Simulation summary

Crystal	Symmetry	experimental value	Method	Volume per atom [A^3/atom]
MnGaAl2	I4/mmm	-	PET-OMat-S (machine-learned potential)	14.2
CrMgCs2H6	P-3m1	-	r²SCAN	17.6
SnSe5	C2/m	-	rVV10	26.2
Ag4CaP2	P4_2/mnm	-	GGA-PBEsol	17.9
SnCs2Cl2At2	I4/mmm	-	PET-MAD-S 1.6 (machine-learned potential)	44.0
SiN2	Pa-3	-	PET-OMat-S (machine-learned potential)	7.5
Al3Cu2Ni3	P-1	-	EAM (force field)	13.4
V2Ti2Si3	C2/m	-	MACE-MPA-0 (machine-learned potential)	13.9
Sr3In4O9	R32	-	HSE	14.7
Pd4CuAl3	P4/mmm	-	GGA-PBEsol	13.8
Al2In3N2P3	Imm2	-	GGA-PBEsol	18.8
KClF6	R-3	-	HSE	15.0
Ti4HfSc3N8	C2/m	-	GGA-PBEsol	10.2
1T-hafnium diselenide	-	-	r²SCAN+D3(BJ)	25.1
AgCs4Br3	Cmmm	-	GGA-PBEsol	47.5
BiPd4Pt	C2/m	-	PET-MAD-S 1.6 (machine-learned potential)	16.5
CuCa2Sb	I4/mmm	-	SevenNet-l3i5+D3(BJ) (machine-learned potential)	24.5
MgSnPb2Te4	P-1	-	HSE	31.8
zinc selenide (ZnSe)	Pmmn	ZnSe (F-43m): volume 22.55 Å³/atom (diffraction)	Stillinger-Weber (force field)	26.9
theta-Ga2Cu	-	volume 15.59 Å³/atom (diffraction)	r²SCAN	15.2
Sn6Al2Zn8SrBa3	Fmm2	-	GGA-PBEsol	23.5
Cd4Se3Te	R3m	-	GGA-PBEsol	29.6
cubic BAs	F-43m	volume 13.63 Å³/atom (diffraction)	LDA	13.2
Sr4Ag	Fdd2	-	r²SCAN	49.6